| formula | symmetry | case | experiment | method | remark | result |
|---|---|---|---|---|---|---|
| MoN | I4/mmm | - | MoN (hexagonal): density 9.2 g/cm³ (298 K) | GGA-PBE | - | a 2.853 Å; cell parameter along the c axis 11.89 Å; D_calc 7.542 g/cm3; mean nearest-neighbour distance 2.082 Å; minimum interatomic distance 2.082 Å |
| CdMgSSe | R3m | (11-20) surface, 6.3 Å film | - | GGA-PBE | - | mean nearest-neighbour distance 2.468 Å; slab thickness between the outermost nuclei 4.529 Å; minimum interatomic distance 2.386 Å |
| PbCaTe₂ | - | (11-20) film, about 9 Å thick ({110} on the underlying cubic axes), with S for the outermost Te | - | HSE06@PBE | - | calculated lowest direct bandgap 2.152 eV |
| PbMg | Pmma, #51 | - | - | r²SCAN | - | calculated energy band gap 0.00 eV |
| TiCsICl₂ | P4/mmm, #123 | - | - | GGA-PBEsol | - | formation enthalpy -1.47 eV/atom |
| NaCl-type rubidium hydride | - | (110) surface, 12.6 Å film | bulk RbH (Fm-3m): band gap 4.91 eV (powder, optical transmission) | LDA | - | calculated lowest direct bandgap 2.341 eV |
| CsRbNiF6 | F-43m | K substituting for Rb, 1 in 4 | - | GGA-PBE | - | calculated largest energy gap near the Fermi level 1.808 eV; calculated ε(lowest unoccupied) − ε(highest occupied) 1.808 eV |
| Nb₂Ti₃CN₄ | Cm, #8 | - | - | GGA-PBEsol | - | formation enthalpy -1.49 eV/atom |
| Li3PSe4 | I-42m | - | - | PBE+D3(BJ) | - | average electron effective mass 0.95 m0 |
| ordered InP₀.₈Sb₀.₂ | R3m, #160 | (112̄0) surface, 8.5 Å film | - | PET-OMat-S+D3(BJ) (machine-learned potential) | - | surface energy per unit area 0.67 J m-2 |
| orthorhombic lanthanum gallate | - | (100) surface, 8.3 Å film | - | GGA-PBE | doubtful: it includes the strain energy of another functional's geometry | surface energy per unit area 0.95 J m-2 |
| 2H-copper indium oxide | - | (112̄0) surface, 6.6 Å film | - | SevenNet-l3i5+D3(BJ) (machine-learned potential) | - | surface energy per unit area 1.00 J m-2 |
| Sn₂GeSeTe₂ | P2₁/m, #11 | (010) surface, 4.3 Å film | - | HSE06@PBE | - | calculated lowest direct bandgap 1.347 eV |
| CSi₇ | Amm2, #38 | neutral point defect Si_C, 32-atom cell | - | GFN1-xTB (tight binding) | - | electronic DOS in a window of about ±0.4 eV centered on the Fermi energy 0.151 states/eV per atom |
| lithium calcium germanate (Li₂CaGeO₄) | I4̄2m, #121 | (100) surface, 10.3 Å film | - | GGA-PBEsol | - | calculated lowest direct bandgap 3.579 eV |
| hexagonal La2O3 | P-3m1 | neutral O vacancy (6-fold site), 30-atom cell, O-rich | - | r²SCAN | - | formation energy E_f 6.59 eV |
| Al₄ZnLiNi₄Fe₂ | Pm, #6 | - | - | GGA-PBE | - | calculated energy band gap 0.00 eV |
| CrMoLi₄O₈ | Amm2, #38 | neutral point defect Cr_Li (site 2 of 3), 28-atom cell | - | PBE+U | - | net magnetic moment of the simulation cell (spin only) 5 μB; maximum local spin moment 3.102 μB |
| corundum vanadium sesquioxide | - | (0001) surface, 9.5 Å film | - | RPBE | - | electronic DOS in a window of about ±0.2 eV centered on the Fermi energy 0.488 states/eV per atom; spin polarization around the Fermi energy 73.32 %; maximum local spin moment 1.799 μB |
| RbK3Se2Br6Cl6 | R3m | - | - | SevenNet-l3i5 (machine-learned potential) | doubtful: it includes the strain energy of another functional's geometry | mixing energy relative to K₂SeBr₃Cl₃ and Rb₂SeBr₃Cl₃ in the R3̄m structure 0.344 meV/atom |
| α′-InAg₃ | Pm3̄m, #221 | neutral point defect V_In, 32-atom cell, In-rich | - | GGA-PBEsol | - | formation energy E_f 0.99 eV |
| Al2AsBi | R3m | (11-20) surface, 4.2 Å film | - | r²SCAN | - | ionization energy 5.28 eV |
| ordered K₀.₅Rb₀.₅H | P4/mmm, #123 | - | - | GGA-PBEsol | - | total (electronic + ionic) dielectric constant 9.0 |
| Bi3SbSe3Te3 | Cm | - | - | r²SCAN+D3(BJ) | - | average electron effective mass 0.13 m0 |
| InGaO3 | - | (100) film, about 13 Å thick (on the ordered crystal's own axes), with Gd for the outermost In | - | GGA-PBEsol | - | net magnetic moment μ 0.70 μB/atom |
| Al₂GaAs₃ | Imm2, #44 | (100) surface, 4.1 Å film | - | GGA-PBE | - | conduction band minimum below the vacuum level 3.67 eV |
| BiIn2SbTe6 | - | neutral In vacancy (site 2 of 2) in a sheet, 20-atom cell, from the pure elements | - | PBEsol+D3(BJ) | doubtful: it includes the strain energy of another functional's geometry | formation energy E_f 1.45 eV |
| ordered In₀.₅Ga₀.₅Sb₀.₂₅P₀.₇₅ | Cmm2, #35 | - | - | r²SCAN | - | bulk modulus K 67 GPa |
| Sc₂YN₃ | I4/mmm, #139 | - | - | r²SCAN | - | formation enthalpy -2.05 eV/atom |
| fcc calcium | Fm3̄m, #225 | - | volume 43.34 Å³/atom (diffraction) | PET-OMAD-S (machine-learned potential) | - | mean atomic volume 40.5 Å3/atom |
| Al₆NiCo₂Ru₃ | P3̄m1, #164 | - | - | GGA-PBEsol | - | formation enthalpy -0.65 eV/atom |
| ordered TiGe₀.₅Si₁.₅ | C2, #5 | (100) surface, 8.5 Å film | - | GGA-PBE | - | E_vac − EF 4.20 eV |